* orthorhombic O2Ti (Pnma), oxygen-site fluorine (3-fold site), dopant: F, 12.5%: RPBE (remark: doubtful: the moment doesn't fit the electron count, so bands are partly filled on this k-mesh) net spin moment of the cell 0.750 μB, largest spin moment on one atom 0.331 μB
* monoclinic H2MnO2 (C2/m), manganese-site nickel, 1 of 6 replaced: rev-vdW-DF2 net spin moment of the cell 3.001 μB, largest spin moment on one atom 4.464 μB
* trigonal ordered InP0.5Sb0.5 (P3m1): PET-OMat-S (machine-learned potential) lowest optical phonon at the zone centre (negative if imaginary) 33.80 cm⁻¹
* MgCd2ZnS4 (P3m1), (11-20) surface, 10.0 Å film: PBEsol surface energy 0.41 J/m2
* Cd3S2Se (Imm2), (010) surface, 12.6 Å film: r²SCAN mean distance to the nearest neighbour 2.524 Å, distance between the film's outermost nuclei 10.90 Å, shortest distance between two atoms 2.474 Å
* tetragonal Sb2Ti (101) surface (I4/mcm), d_slab = 8.7 Å: LDA density of states within about 0.2 eV of the Fermi level 0.670 states/eV per atom
* rhombohedral Al5AsInP5 (R3): PBE formation energy -0.53 eV/atom
* trigonal C3HfTa2 (P-3m1): PBE volume 11.6 Å³/atom
* trigonal CN2Nb2Ta (P3m1), niobium-site zirconium (next to 3 C and 3 N), 1 of 8 replaced: PBE lattice constant a 3.004 Å, lattice constant c 8.642 Å, mean distance from the doped site to its 6 nearest neighbours 2.307 Å, change in volume per atom 1.181 %
* B20 MnSi (001) surface, d_slab = 8.9 Å: BLYP work function 3.72 eV
* monoclinic HfO2 (010) surface (P2_1/c), d_slab = 7.7 Å: LDA ionization potential 3.87 eV
* tetragonal Ga3Zr (100) surface (I4/mmm), d_slab = 3.9 Å: PBEsol work function 3.96 eV
* monoclinic ordered Ge0.5Si0.5O2 (010) surface (Pc), d_slab = 15.3 Å: PBE+D3 ionization potential 6.74 eV
* monoclinic CaO6V2 (110) surface (C2/m), d_slab = 3.5 Å: PBE ionization potential 7.03 eV
* SnSiGe2 (P1), neutral Si vacancy (site 2 of 3), 24-atom cell, from the pure elements: LDA (remark: doubtful) formation energy 1.51 eV
* Ba2ScTaO6 (P4/mmm), neutral Ba vacancy, 30-atom cell: HSEsol calculated widest gap near the Fermi level 1.775 eV, calculated gap between filled and empty levels 0.000 eV, net spin moment of the cell 2 μB, largest spin moment on one atom 0.342 μB [experimental value: undoped Ba2ScTaO6 (Fm-3m): band gap 4.66 eV (powder, diffuse reflectance)]